How well do first-principles methods describe C4H14F4N2O2V (P-1)?

Volume
- measured: 8.00 Å³/atom (125 K, diffraction)
- calculated, r²SCAN+rVV10: 7.5 Å³/atom